DFT results

Crystal; Space group; System; Method; Remark; Volume per atom [Å^3/atom]; experimental value
Cs₂KInH₄ (cesium potassium indium hydride); Cm, no. 8; -; DFT (r2SCAN); -; 26.6; -
Ti5Cu6Al; Immm; -; DFT-PBEsol; -; 13.8; -
URuSb₂ (uranium ruthenium antimonide); P4/nmm, no. 129; -; PET-OMat-S (machine-learned potential); -; 22.0; -
Hg₃PbSe₃Te; Cm, no. 8; -; PET-OMat-S+D3(BJ) (machine-learned potential); -; 30.4; -
B₂Br₃I₃; Pm, no. 6; at 6 GPa; BLYP+D3(BJ); -; 25.4; -
As₃BIn₃N; Cm, no. 8; -; DFT (r2SCAN); -; 21.5; -
CoNiCu; P3m1; at 4 GPa; EAM (force field); -; 11.0; -
HfAuZn4; P6/mmm; -; DFT-PBEsol; -; 15.4; -
HgCdSTe; R3m; +2% biaxial strain in the (0001) plane; PET-OMat-S (machine-learned potential); -; 32.4; -
In₃Ga₂N₅ (indium gallium nitride); C2/m, no. 12; -; DFT (r2SCAN); -; 11.4; -
Ti₄MoSi₃ (titanium molybdenum silicide); Cmmm, no. 65; at 2 GPa; DFT-PBEsol; -; 14.3; -
Y₂Ir₂Co intermetallic; Immm, no. 71; at 10 GPa; DFT-PBEsol; -; 17.6; -
La₆InPb₂ intermetallic; P-62m, no. 189; -; r²SCAN+SOC; -; 34.4; -
AgPo₂Y; Fd-3m, no. 227; -; PET-MAD-S 1.6 (machine-learned potential); -; 31.6; -
NbO₂ (niobium dioxide); P2₁/c, no. 14; -; DFT-PBEsol; -; 11.5; NbO2 (I41/a): volume 11.69 Å³/atom (diffraction)
La₄PtO₈ (lanthanum platinum oxide); Cmmm, no. 65; -; DFT-PBEsol; -; 14.1; -
CaRuCuSi₂ (calcium ruthenium copper silicide); F222, no. 22; I-4m2 site ordering; DFT-PBEsol; -; 16.0; -
C14 Cr₂Ti; P6₃/mmc, no. 194; -; PET-OMat-S (machine-learned potential); -; 13.4; volume 14.05 Å³/atom (diffraction)
C₁₄H₂₂Cl₂Cu₂N₄O₂; P-1, no. 2; at 6 GPa; HSE06+D3(BJ); doubtful: the cell isn't fully relaxed; 7.5; C14H22Cl2Cu2N4O2 (P-1) at ambient pressure: volume 9.98 Å³/atom (293 K, diffraction)
Ti2Co; I4/mmm; -; DFT-PBEsol; -; 13.7; Ti2Co (Fd-3m): volume 12.70 Å³/atom (diffraction)
Kr; P63/mmc; -; vdW-DF3-opt1; -; 42.3; -
BGaP₂; P3m1, no. 156; -; DFT (LDA); -; 15.5; -
As₄BeMgPbSn; C2, no. 5; -; DFT-PBEsol; -; 25.2; -
CdSnO3; R-3; at 10 GPa; hybrid DFT (HSE06); -; 12.3; -